schmitterite (uranyl tellurite) (space group Pbcm) by r²SCAN+D4 => heat of formation -2.38 eV atom⁻¹ [observed: formation enthalpy -1605 kJ/mol (298.15 K, National Bureau of Standards evaluation of thermochemical measurements)]
tetragonal Zr$_{4}$ScN$_{5}$ (space group I4/m) by DFT (r2SCAN) => heat of formation -2.01 eV atom⁻¹
rhombohedral AlSc$_{3}$O$_{6}$ (space group R$\bar{3}$) by DFT (r2SCAN) => heat of formation -3.73 eV atom⁻¹
Ruddlesden-Popper Ba2SnO4 (space group I4/mmm) by DFT (r2SCAN) => heat of formation -2.61 eV atom⁻¹
tetragonal Zn$_{3}$Pt (space group I4/mmm) by DFT (r2SCAN) => heat of formation -0.44 eV atom⁻¹
rhombohedral GaTi$_{4}$C$_{2}$ (space group R$\bar{3}$m) by DFT (r2SCAN) => heat of formation -0.57 eV atom⁻¹
orthorhombic ZnY$_{24}$Ca$_{16}$Ge$_{23}$ (space group Amm2) by DFT (r2SCAN) => heat of formation -0.81 eV atom⁻¹
ZnBe2O3 (space group Imm2) by r²SCAN+rVV10 => heat of formation -2.52 eV atom⁻¹
cubic Ti$_{13}$O$_{15}$ (space group Pm$\bar{3}$n) by DFT (r2SCAN) => heat of formation -2.85 eV atom⁻¹
orthorhombic Sc$_{2}$CoO$_{4}$ (space group Pnma) by r²SCAN+U => heat of formation -3.02 eV atom⁻¹
trigonal Sc$_{6}$Zr$_{14}$CdB$_{38}$Bi (space group P3m1) by DFT (r2SCAN) => heat of formation -0.98 eV atom⁻¹
triclinic Ba$_{2}$Sr$_{3}$O$_{9}$ (space group P1) by DFT (r2SCAN) => heat of formation -2.19 eV atom⁻¹